{"formula": "β-diniobium nitride", "xc": "DFT-PBEsol", "energy of formation [eV/atom]": -1.10, "experiment": "formation enthalpy -255.6 kJ/mol, or -0.8832 eV/atom (298.15 K, combustion bomb calorimetry)"}
{"formula": "h-zirconium ruthenium phosphide", "xc": "DFT-PBE", "remark": "doubtful: it includes the strain energy of another functional's geometry", "energy of formation [eV/atom]": -1.11}